First-principles data

Calculations on InTe (space group Fm-3m) with SCAN yield a DOS within ~0.2 eV of E_F of 0.467 states/eV per atom and a Fermi-surface average of v_F of 9.932 10⁵ m/s.
With LDA, we obtain for hexagonal FeGe (space group P6/mmm) (-3% biaxial strain in the (10-10) plane) a DOS within ~0.2 eV of E_F of 0.893 states/eV per atom, a spin polarisation in the vicinity of the Fermi level of -46.95 % and a maximum spin magnetic moment on a single atom of 1.568 Bohr magnetons. Experiment gives unstrained FeGe (hexagonal, P6/mmm) an ordered moment of 1.67 μB (for Fe, 4.2 K).
With r2SCAN+SOC, we obtain for MgYSiGe₂ (space group P3m1) (lattice parameters set to MgYGaGe₂ values) a DOS within ~0.2 eV of E_F of 0.438 states/eV per atom.
Calculations on rock-salt ScS (uniaxial strain ε = +1.2% along [110]) with LDA yield a DOS within ~0.2 eV of E_F of 0.483 states/eV per atom, a Fermi-surface average of v_F of 7.743 10⁵ m/s, an energy relative to the unstrained structure of 1.036 meV/atom and a longitudinal stress in uniaxial tension (+) or compression (−) of 1.590 GPa.
With HSE, we obtain for ordered Sr₀.₅Ca₀.₅La₂InN (space group I4/mmm) (uniaxial strain ε = +3.6% along [110]) a DOS within ~0.2 eV of E_F of 0.241 states/eV per atom, an energy relative to the unstrained structure of 10.19 meV/atom and a longitudinal stress in uniaxial tension (+) or compression (−) of 3.313 GPa.
With r2SCAN+rVV10, we obtain for NiCu2 (space group P-62m) a DOS within ~0.2 eV of E_F of 0.589 states/eV per atom.
Calculations on PdCuAl₂ (space group Fm-3m) with GAM yield a DOS within ~0.2 eV of E_F of 0.210 states/eV per atom, a Fermi-surface average of v_F of 11.83 10⁵ m/s, an intraband plasma frequency ω_p (isotropic average) of 7.396 eV and a product of resistivity and electron mean free path, averaged over directions of 10.54 10⁻¹⁶ Ω m².
Calculations on Sr₂AgGa (space group P4/mmm) with HSE (remark: doubtful) yield a DOS within ~0.2 eV of E_F of 0.729 states/eV per atom and a Fermi-surface average of v_F of 4.517 10⁵ m/s.
Calculations on VCu₃ (space group Pm-3m) (lattice parameters set to VIr₃ values) with HSE yield a DOS within ~0.2 eV of E_F of 0.274 states/eV per atom, a spin polarisation in the vicinity of the Fermi level of -20.82 % and a maximum spin magnetic moment on a single atom of 2.787 Bohr magnetons.
With r²SCAN, we obtain for LaLuNiCu (space group Amm2) a DOS within ~0.2 eV of E_F of 0.732 states/eV per atom, a Fermi-surface average of v_F of 3.481 10⁵ m/s, an intraband plasma frequency ω_p (isotropic average) of 3.831 eV and a product of resistivity and electron mean free path, averaged over directions of 13.87 10⁻¹⁶ Ω m².
Calculations on Rh2ZnAl (space group Fm-3m) with SOGGA11 yield a DOS within ~0.2 eV of E_F of 0.295 states/eV per atom and a Fermi-surface average of v_F of 7.480 10⁵ m/s.
With HSE, we obtain for LaInC (space group P4/nmm) (lattice parameters set to LaInO values) (remark: doubtful) a DOS within ~0.2 eV of E_F of 0.716 states/eV per atom.
With HSE, we obtain for Mg₃La (space group Fm-3m) a DOS within ~0.2 eV of E_F of 0.402 states/eV per atom and a Fermi-surface average of v_F of 6.956 10⁵ m/s.
With GGA-PBEsol, we obtain for TiHfNi (space group Fmmm) a DOS within ~0.2 eV of E_F of 1.170 states/eV per atom, a VRH shear modulus G of 24.54 GPa, a VRH Young's modulus of 69.73 GPa, an intraband plasma frequency ω_p (isotropic average) of 2.576 eV, a product of resistivity and electron mean free path, averaged over directions of 16.34 10⁻¹⁶ Ω m² and a Poisson's ratio (Hill) of 0.420.
Calculations on La₂PdCuGe₂ (space group P-6m2) with optPBE-vdW yield a DOS within ~0.2 eV of E_F of 0.647 states/eV per atom.
Calculations on MgY₃O (space group Pm-3m) (lattice parameters set to MgLa₃O values) with GGA-PBEsol yield a DOS within ~0.2 eV of E_F of 0.635 states/eV per atom.
Calculations on Hf₅C (space group R-3m) with HISS yield a DOS within ~0.2 eV of E_F of 0.713 states/eV per atom.
Calculations on NiAs-type TiS ([1-100] axis strained by -3.6%, remaining dimensions unchanged) with vdW-DF2 yield a DOS within ~0.2 eV of E_F of 0.712 states/eV per atom, a Fermi-surface average of v_F of 2.424 10⁵ m/s, an energy relative to the unstrained structure of 10.77 meV/atom and a longitudinal stress in uniaxial tension (+) or compression (−) of -6.206 GPa.
Calculations on La₃In₂ (space group I4/mmm) with HSEsol yield a DOS within ~0.2 eV of E_F of 1.141 states/eV per atom.
With WC, we obtain for Fe₃N (space group P6₃22) a DOS within ~0.2 eV of E_F of 0.806 states/eV per atom, a spin polarisation in the vicinity of the Fermi level of -44.09 % and a maximum spin magnetic moment on a single atom of 2.034 Bohr magnetons. Experiment gives it an ordered moment of 2.2 μB (powder, for Fe, 4.2 K, time-of-flight neutron diffraction).
With rVV10, we obtain for ordered Ti₀.₅Zr₀.₅Se₁.₅Te₀.₅ (space group P3m1) a DOS within ~0.2 eV of E_F of 0.404 states/eV per atom, a VRH shear modulus G of 19.88 GPa, a VRH Young's modulus of 49.83 GPa, a C11 of 83.83 GPa, a C12 of 20.10 GPa and a C13 of 16.69 GPa.
With WC, we obtain for Al₅Sn (space group Cmmm) (lattice parameters set to Al₅Ge values) a DOS within ~0.2 eV of E_F of 0.392 states/eV per atom.
Calculations on HfPd₅ (space group Cmmm) with AM05 yield a DOS within ~0.2 eV of E_F of 0.447 states/eV per atom.
With HSE, we obtain for Nb₃C₂ (space group P-3m1) a DOS within ~0.2 eV of E_F of 0.369 states/eV per atom.
With vdW-DF2, we obtain for CuZr₂N (space group R3m) a DOS within ~0.2 eV of E_F of 0.534 states/eV per atom and a Fermi-surface average of v_F of 2.680 10⁵ m/s.
With HSE, we obtain for CaLaS₂ (space group P4/mmm) a DOS within ~0.2 eV of E_F of 0.241 states/eV per atom and a Fermi-surface average of v_F of 9.838 10⁵ m/s.
Calculations on Ca2YS3 (space group P-3m1) with TPSS yield a DOS within ~0.2 eV of E_F of 0.221 states/eV per atom.
Calculations on Ti₂WAl₃ (space group Cmmm) with HSEsol+SOC yield a DOS within ~0.2 eV of E_F of 0.551 states/eV per atom.
With WC, we obtain for La2PTe (space group R-3m) a DOS within ~0.2 eV of E_F of 0.463 states/eV per atom and a Fermi-surface average of v_F of 4.897 10⁵ m/s.
With HSE, we obtain for ordered Mo₀.₅W₀.₅ (space group Amm2) (remark: doubtful) a DOS within ~0.2 eV of E_F of 0.415 states/eV per atom.
With LDA, we obtain for FeNiP (space group P-62m) (+3.6% [11-20]/[0001] shear strain) a DOS within ~0.2 eV of E_F of 0.719 states/eV per atom, a spin polarisation in the vicinity of the Fermi level of -66.22 % and a maximum spin magnetic moment on a single atom of 1.296 Bohr magnetons.
Calculations on CsNa₂Bi (space group Pmmn) (uniaxial strain ε = -1.5% along [010]) with GGA-PBEsol yield a DOS within ~0.2 eV of E_F of 0.145 states/eV per atom, an energy relative to the unstrained structure of 0.215 meV/atom and a longitudinal stress in uniaxial tension (+) or compression (−) of -0.114 GPa.